Simulation summary

| compound | symmetry | system | experiment | theory | remark | result |
|---|---|---|---|---|---|---|
| Nb<sub>2</sub>Li<sub>6</sub>PO<sub>6</sub> | P1 | two widely spaced dopants | - | r2SCAN | doubtful | calculated widest gap near the Fermi level 1.102 eV |
| braggite (Pt<sub>3</sub>PdS<sub>4</sub>) | - | neutral Pt-site vacancy (V<sub>Pt</sub>) (site 1 of 2), 32-atom simulation cell | - | WC | - | calculated widest gap near the Fermi level 0.237 eV; calculated gap between filled and empty levels 0.000 eV |
| La2CrO6 | C2/c | S substituting for O (site 3 of 3), 1 in 24 | undoped La2CrO6 (C2/c): band gap = 2.39 eV (powder, diffuse reflectance absorption edge) | DD-PBE0 | - | calculated widest gap near the Fermi level 3.308 eV; calculated gap between filled and empty levels 3.308 eV |
| Mo<sub>4</sub>Se<sub>5</sub>Te<sub>3</sub> | Pm | - | - | GAM | - | calculated widest gap near the Fermi level 0.788 eV; calculated gap between filled and empty levels 0.788 eV |
| Al<sub>3</sub>In<sub>3</sub>Y<sub>2</sub>N<sub>8</sub> | P-4 | neutral In antisite on the Al site (In<sub>Al</sub>) (site 1 of 2), 32-atom simulation cell | - | HSE06 | - | calculated widest gap near the Fermi level 2.123 eV; calculated gap between filled and empty levels 2.123 eV |
| KCuH2 | I-42d | - | - | LDA | - | calculated widest gap near the Fermi level 2.260 eV; calculated gap between filled and empty levels 2.260 eV |
| Na2PtS2 | Cmc21 | Te substituting for S (7-fold site), 1 in 12 | - | HSE06 | - | calculated widest gap near the Fermi level 2.136 eV; calculated gap between filled and empty levels 2.136 eV |
| Al<sub>3</sub>InSc<sub>3</sub>N<sub>7</sub> | Cm | neutral O interstitial defect (O<sub>i</sub>), 42-atom simulation cell | - | r2SCAN | - | calculated widest gap near the Fermi level 2.165 eV; calculated gap between filled and empty levels 2.165 eV |
| Mg2Cd2SeTe3 | Pmm2 | I substituting for Te (site 1 of 2), 1 in 12 | - | HSE06 | - | calculated widest gap near the Fermi level 1.924 eV; calculated gap between filled and empty levels 0.000 eV |
| Zn<sub>3</sub>CdS<sub>2</sub>Te<sub>2</sub> | Cm | neutral Zn-site vacancy (V<sub>Zn</sub>) (site 5 of 6), 32-atom simulation cell | - | HSE06 | - | calculated widest gap near the Fermi level 0.972 eV; calculated gap between filled and empty levels 0.000 eV |
| ZrGe<sub>2</sub>Si<sub>3</sub>N<sub>8</sub> | Imm2 | neutral Zr antisite on the Ge site (Zr<sub>Ge</sub>), 28-atom simulation cell | - | RS-DDH | - | calculated widest gap near the Fermi level 3.117 eV; calculated gap between filled and empty levels 3.117 eV |
| LiH<sub>3</sub>O<sub>2</sub> | C2/m | neutral H-site vacancy (V<sub>H</sub>) (site 1 of 2), 48-atom simulation cell | - | TM | - | calculated widest gap near the Fermi level 3.422 eV; calculated gap between filled and empty levels 1.427 eV |